Simulation summary

Compound  Space group  Functional  Remark  Result  measured
Gd3Y13O24  P1  r2SCAN  the magnetic order is undecided  largest atomic moment 6.85 μB; magnetisation 0.14 T; lead of parallel spins over the best other order -2 meV per magnetic atom  -
VCu2 intermetallic  I4/mmm, tetragonal  r2SCAN  -  largest atomic moment 1.30 μB; magnetisation 0.00 T; size of the spin polarisation at Fermi level 0.00 %; lead of parallel spins over the best other order -84 meV per magnetic atom  -
VReO4 (vanadium rhenium oxide)  C2/m, monoclinic  r2SCAN  -  largest atomic moment 1.17 μB; magnetisation 0.00 T; size of the spin polarisation at Fermi level 0.00 %; lead of parallel spins over the best other order -53 meV per magnetic atom  -
ScZr2Si2 (scandium zirconium silicide)  P4/mbm, tetragonal  r2SCAN  the magnetic order is undecided  largest atomic moment 0.18 μB; magnetisation 0.10 T; size of the spin polarisation at Fermi level 13 %  -
CsNiAs (cesium nickel arsenide)  P4/nmm, tetragonal  r2SCAN+rVV10  the magnetic order is undecided  largest atomic moment 0.02 μB; magnetisation 0.03 T; size of the spin polarisation at Fermi level 2 %  -
MgCr2F12 (magnesium chromium fluoride)  R-3, rhombohedral  r2SCAN+rVV10  the magnetic order is undecided  largest atomic moment 0.82 μB; magnetisation 0.13 T; lead of parallel spins over the best other order 0.0 meV per magnetic atom  -
Ga7Rh8RuF48 (gallium rhodium ruthenium fluoride)  R-3, rhombohedral  r2SCAN0  the magnetic order is undecided  largest atomic moment 0.67 μB; magnetisation 0.02 T  -
Zn7Be8IrS16 (zinc beryllium iridium sulfide)  P1, triclinic  r2SCAN  the magnetic order is undecided  largest atomic moment 1.31 μB; magnetisation 0.06 T; lead of parallel spins over the best other order -4 meV per magnetic atom  -
Ba3InN (barium indium nitride)  P4/mbm, tetragonal  r2SCAN  -  largest atomic moment 0.63 μB; magnetisation 0.00 T; size of the spin polarisation at Fermi level 0.00 %; lead of parallel spins over the best other order -26 meV per magnetic atom  -
Mn24Si8O32BrF15  P1, triclinic  r2SCAN+U  -  largest atomic moment 4.24 μB; magnetisation 0.00 T; lead of parallel spins over the best other order -23 meV per magnetic atom  -
SrRh2 intermetallic  Fd-3m, cubic  r2SCAN  -  largest atomic moment 0.29 μB; magnetisation 0.11 T; size of the spin polarisation at Fermi level 35 %; lead of parallel spins over the best other order 9 meV per magnetic atom  -
Mn5SiB2  I4/mcm, tetragonal  r2SCAN  -  largest atomic moment 2.39 μB; magnetisation 1.39 T; size of the spin polarisation at Fermi level 44 %; lead of parallel spins over the best other order 56 meV per magnetic atom  saturation moment per atom 0.7664 μB (polycrystal, 5 K, SQUID magnetometry)
Gd4N2S3  C2/m, monoclinic  r2SCAN  -  largest atomic moment 6.84 μB; magnetisation 0.00 T; lead of parallel spins over the best other order -4 meV per magnetic atom  -
Pr24Mg7Bi intermetallic  P4/mmm, tetragonal  r2SCAN  4f moments left out; the magnetic order is undecided  largest atomic moment 0.23 μB; magnetisation 0.00 T; size of the spin polarisation at Fermi level 6 %; lead of parallel spins over the best other order 10 meV per magnetic atom  -
Cu6NbO8  I422  r2SCAN  -  largest atomic moment 0.45 μB; magnetisation 0.00 T; size of the spin polarisation at Fermi level 0.00 %; lead of parallel spins over the best other order -40 meV per magnetic atom  -
V2Mn3Ga  Cmmm  r2SCAN  -  largest atomic moment 3.16 μB; magnetisation 0.59 T; size of the spin polarisation at Fermi level 39 %  -
Li4Ni2Fe5O12 (lithium nickel iron oxide)  P21, monoclinic  r2SCAN+U  -  largest atomic moment 3.95 μB; magnetisation 0.44 T; lead of parallel spins over the best other order -101 meV per magnetic atom  -
Sr8Ca15ScSb16 (strontium calcium scandium antimonide)  Cm, monoclinic  HSE06  -  largest atomic moment 0.60 μB; magnetisation 0.01 T  -
Li2FeI4 (lithium iron iodide)  P-42m, tetragonal  r2SCAN  -  largest atomic moment 3.48 μB; magnetisation 0.00 T; lead of parallel spins over the best other order -3 meV per magnetic atom  -
BiMg3V16O36 (bismuth magnesium vanadium oxide)  P1, triclinic  r2SCAN+U  the magnetic order is undecided  largest atomic moment 1.29 μB; magnetisation 0.23 T; lead of parallel spins over the best other order -1 meV per magnetic atom  -
Ca24AuHf3O32 (calcium gold hafnium oxide)  P4/mmm, tetragonal  r2SCAN  the magnetic order is undecided  largest atomic moment 0.30 μB; magnetisation 0.01 T; lead of parallel spins over the best other order 0.0 meV per magnetic atom  -
half-Heusler TiRhSn  -  r2SCAN  -  largest atomic moment 0.66 μB; magnetisation 0.20 T; size of the spin polarisation at Fermi level 84 %; lead of parallel spins over the best other order 32 meV per magnetic atom  -
CrI2Cl  C2/m, monoclinic  r2SCAN+rVV10  the magnetic order is undecided  largest atomic moment 2.83 μB; magnetisation 0.28 T; lead of parallel spins over the best other order 0.0 meV per magnetic atom  -
HfZr3C2 (hafnium zirconium carbide)  P-3m1, trigonal  r2SCAN  -  largest atomic moment 0.06 μB; magnetisation 0.00 T; size of the spin polarisation at Fermi level 0.00 %; lead of parallel spins over the best other order -5 meV per magnetic atom  -
InTi5N4 (indium titanium nitride)  P63/mmc, hexagonal  r2SCAN  the magnetic order is undecided  largest atomic moment 0.19 μB; magnetisation 0.05 T; size of the spin polarisation at Fermi level 17 %; lead of parallel spins over the best other order 1 meV per magnetic atom  -
perovskite HoVO3  -  r2SCAN+rVV10  4f moments left out  largest atomic moment 1.49 μB  ordered moment 3 μB (distorted perovskite, for Ho, 4.2 K, neutron diffraction)
MnGe2Se4  Pnma, orthorhombic  r2SCAN  -  largest atomic moment 4.41 μB; magnetisation 0.00 T; lead of parallel spins over the best other order -22 meV per magnetic atom  -
FeMo7S16 (iron molybdenum sulfide)  P-6m2, hexagonal  vdW-DF3-opt2  the magnetic order is undecided  largest atomic moment 1.78 μB; magnetisation 0.06 T; size of the spin polarisation at Fermi level 100 %; lead of parallel spins over the best other order -1 meV per magnetic atom  -
Cu2FeGeSe4  I-42m, tetragonal  r2SCAN  -  largest atomic moment 3.28 μB; magnetisation 0.00 T; lead of parallel spins over the best other order -19 meV per magnetic atom  -
Fe8VO4(PO4)7  P1  r2SCAN+U  -  largest atomic moment 3.86 μB; magnetisation 0.00 T; lead of parallel spins over the best other order -17 meV per magnetic atom  -
Ba2CoTeO6  C2/m  r2SCAN+U  -  largest atomic moment 2.64 μB; magnetisation 0.00 T; lead of parallel spins over the best other order -10 meV per magnetic atom  -
BiMg2O4  Fd-3m  r2SCAN  -  largest atomic moment 0.16 μB; magnetisation 0.00 T; lead of parallel spins over the best other order -7 meV per magnetic atom  -